1. MgZnS2 (space group Pnma), (001) surface, 13.7 Å film: r²SCAN calculated band gap 2.85 eV
2. GeBi2S4 (space group R-3m), atomically thin sheet, 1L nanosheet: r²SCAN electron band mass 0.17 m0
3. AlBN2 (space group P-4m2), neutral native boron interstitial, 32-atom host supercell: MS1 calculated largest energy gap near the Fermi level 2.080 eV, calculated highest occupied to lowest unoccupied eigenvalue gap 0.000 eV
4. NiAlGe (space group F-43m), substitutional palladium on the nickel site, 1/8 substitution: HSE ΔE_sub -0.22 eV
5. hcp indium (space group P63/mmc): LDA volume per atom 24.7 Å³/atom; vs expt.: In (I4/mmm): volume 25.49 Å³/atom (diffraction)
6. Pb5CdS6 (space group C2/m), (1 0 0) surface plane, d_slab = 10.1 Å: r²SCAN specific surface energy 0.47 J/m²
7. InGeBr3 (space group R-3): HSE (remark: doubtful: it includes the strain energy of another functional's geometry) formation enthalpy -0.64 eV atom⁻¹
8. L12 Pt3Sn (space group Pm-3m), substitutional copper on the tin site, 25% Cu doping: LDA near-Fermi-level density of states (DOS, window half-width ≈ 0.4 eV) 0.698 states/eV per atom
9. VRh2Ga (space group P4/mmm), neutral antisite gallium on the rhodium sublattice, 32-atom host supercell: TM near-Fermi-level density of states (DOS, window half-width ≈ 0.4 eV) 0.633 states/eV per atom
10. Mg2GeO4 (magnesium orthogermanate) (space group P-3m1): LDA mh* (harmonic average over directions) 8.171 m0
11. Ti5Zn4Al (space group P4/mmm), (1 0 1) surface plane, d_slab = 8.3 Å: HSE workfunction 4.03 eV
12. TaPd (space group P4/nmm), (1 1 0) surface plane, d_slab = 9.3 Å: r2SCAN+SOC workfunction 4.58 eV
13. CsLiMgS2 (space group C2/m), Br substituting for S (5-fold site), 1 in 12: HSE (remark: doubtful: it includes the strain energy of another functional's geometry) ΔE_sub 2.22 eV
14. tetragonal yttrium oxychloride: MACE-MPA-0 (machine-learned potential) volume per atom 16.9 Å³/atom; vs expt.: volume 16.75 Å³/atom (diffraction)
15. Pb3Sn2Se2Te3 (space group C2/m), (1 0 0) surface plane, d_slab = 12.7 Å: HSE12 calculated direct band gap 0.885 eV
16. SrIn6Ga2 (space group P4/mmm): r²SCAN near-Fermi-level density of states (DOS, window half-width ≈ 0.4 eV) 0.405 states/eV per atom
17. CsCaSbCl6 (space group P312): GGA-PBEsol volume per atom 35.8 Å³/atom
18. SrGa2O4 (strontium gallate) (space group I-42d), neutral vacant strontium site, 28-atom cell, chemical potentials of the pure elements: MACE-MPA-0 (machine-learned potential) formation energy E_f 7.78 eV
19. CuMo7N8 (space group P3m1), two solute atoms far from each other: vdW-DF3-opt1 (remark: doubtful: it includes the strain energy of another functional's geometry) pair interaction energy (negative = attractive) 0.203 eV
20. Nb2CrB2 (space group P4/mbm): MACE-MPA-0 (machine-learned potential) formation enthalpy -0.65 eV atom⁻¹
21. MgZrNi2 (space group Fm-3m): r²SCAN formation enthalpy -0.33 eV atom⁻¹
22. AgIn5 (space group P4/mmm): vdW-DF2 near-Fermi-level density of states (DOS, window half-width ≈ 0.4 eV) 0.449 states/eV per atom
23. Sr2PbO4-type cadmium stannate: LDA volume per atom 12.4 Å³/atom; vs expt.: volume 12.51 Å³/atom (diffraction)
24. AgZnVO4 (space group I-4), (1 0 0) surface plane, d_slab = 12.6 Å: PBEsol+U (remark: doubtful: it includes the strain energy of another functional's geometry) specific surface energy 0.55 J/m²